In₂SbPS₆ (Pmn2₁); HSE06; computed energy band gap 1.7 eV
Al₃Co₂ (P3̄m1); HISS; computed energy band gap 0.0 eV
RhAsSe (P2₁3), at 10 GPa; HSE06; computed minimum direct band gap 2.086 eV
VPd3 (Pm-3m), +1.5% uniaxial strain along [111]; PET-OMat-S (machine-learned potential) (remark: not the ground state); lowest zone-center optical phonon frequency (negative if imaginary) 125.7 cm-1
KLaS2 (P63/mmc); PBEsol; εs 13
ordered AlAs₀.₅Sb₀.₅ (Pmn2₁); PBEsol; ΔHf -0.3 eV/atom
ordered Cs₀.₇₅Rb₀.₂₅Br (Cmmm); TASK; electron effective mass m* 0.42 m_0
Cu2Ge (P-62m); r2SCAN; mean atomic volume 13 Å^3/atom
Cu₂NiIr (P4mm); revTPSS; near-Fermi-level density of states (DOS, window half-width ≈ 0.2 eV) 1.030 states/eV per atom; mean magnitude of the group velocity on the Fermi surface 2.787 10⁵ m/s
Cu₄Pd (I4/m); HSE12s; mean atomic volume 13 Å^3/atom; vs expt.: Cu4Pd (P42/m): volume 12.44 Å³/atom (diffraction)
GaZnNiLa (R3m); PET-OMat-S (machine-learned potential); mean atomic volume 20 Å^3/atom
CuNiSr₂Sb₂ (P6̄m2), +2.4% biaxial strain in the (0001) plane, other dimensions held; HSE06; near-Fermi-level density of states (DOS, window half-width ≈ 0.2 eV) 0.268 states/eV per atom; energy difference ΔE with respect to the unstrained lattice 14.69 meV atom⁻¹; ⟨σ∥⟩ (tension positive) 3.564 GPa
Ru₂MnHf (P4/mmm), on the lattice of NbMnRu2; r2SCAN (remark: without LO-TO splitting); highest optical phonon frequency at Γ 258 cm-1
alpha-PbO2-type GeO2 (Pbcn), +1.8% shear strain between [001] and [010]; PET-OMAD-S (machine-learned potential) (remark: without LO-TO splitting); highest optical phonon frequency at Γ 779 cm-1; vs expt.: unstrained GeO2 (rutile, P42/mnm): highest zone-centre phonon 870 cm⁻¹ (single crystal, B2g, Raman)
TaW (Fd3̄m), on the lattice of WMo; HSE03; near-Fermi-level density of states (DOS, window half-width ≈ 0.2 eV) 0.616 states/eV per atom
ordered CdSe₀.₈Te₀.₂ (R3m); r2SCAN (remark: without LO-TO splitting); highest optical phonon frequency at Γ 196 cm-1
ordered Hf₀.₅Zr₀.₅SnS₄ (C2/m); r2SCAN; reciprocal of the direction-averaged inverse hole effective mass 0.735 m_0
BAl5N4P2 (P3m1); PET-MAD-S 1.6 (machine-learned potential); C44 80.86 GPa; Poisson's ratio from the Hill-averaged bulk and shear moduli 0.249; Vickers hardness (empirical model) 14.14 GPa; longitudinal wave speed cL in a polycrystal 9.643 km s⁻¹; transverse sound velocity vt of the polycrystalline aggregate 5.571 km s⁻¹; elastic-constant Debye temperature TD 802.2 K
ordered Cd₀.₂Hg₀.₈Se₀.₂Te₀.₈ (R3m); SevenNet-l3i5 (machine-learned potential); lowest zone-center optical phonon frequency (negative if imaginary) 15.99 cm-1
HfZn₂O₄ (Cmmm); PBEsol (remark: doubtful); reciprocal of the direction-averaged inverse hole effective mass 1.667 m_0
GaInTe (P3m1); vdW-DF3-opt2; mean atomic volume 28 Å^3/atom
ordered AlP₀.₅Sb₀.₅ (R3m); r2SCAN; lowest zone-center optical phonon frequency (negative if imaginary) 80.26 cm-1; κl,avg (300 K) 38.66 W/m·K; 300 K lattice thermal conductivity (LTC) transverse to the c axis 42.79 W/m·K; c-axis lattice thermal conductivity at 300 K 30.41 W/m·K; orientation-averaged phonon thermal conductivity at 300 K for isotopically pure material 39.70 W/m·K
VTi₃Zr₂O₂ (Imm2), -1.2% uniaxial strain along [010]; HSE12s; computed energy band gap 0.0 eV
LiCuC2 (P4/mmm); HSE06; mean atomic volume 14 Å^3/atom
moganite (SiO₂), +0.5% biaxial strain in the (010) plane; r2SCAN; εs 4; vs expt.: unstrained SiO2 (amorphous, silica glass): static permittivity 3.8 (298 K)
Pt₃ZnY₂ (R3̄m); r2SCAN; lowest zone-center optical phonon frequency (negative if imaginary) 43.71 cm-1
PbSrBa₂Se₄ (P2/m), +0.75% biaxial strain in the (001) plane; r2SCAN; mean atomic volume 34 Å^3/atom
kesterite SnZnAg₂S₄, at 8 GPa; LC-ωPBE; mean atomic volume 20 Å^3/atom
PdTi₃ (Cmcm); optPBE-vdW; mean atomic volume 17 Å^3/atom
Cd₃Ti₄ (P6/mmm); r2SCAN (remark: doubtful); mean atomic volume 19 Å^3/atom
2H-WS2 (P63/mmc), +1.5% uniaxial strain along [11-20]; r2SCAN+D3(BJ); c 12.37 Å; density ρ 7.569 g cm⁻³; nearest-neighbor distance averaged over all atoms 2.401 Å; distance from sulfur to the closest atom in its first coordination shell 2.401 Å; maximum distance from S to its first-shell neighbors 2.413 Å; average lateral strain -0.279 %; vs expt.: unstrained WS2 (2H, P63/mmc): a = 3.153, c = 12.323 Å (X-ray diffraction); unstrained WS2 (P63/mmc): density 7.6 g/cm³
w-BAs; r2SCAN; mean atomic volume 14 Å^3/atom; vs expt.: BAs (F-43m): volume 13.63 Å³/atom (diffraction)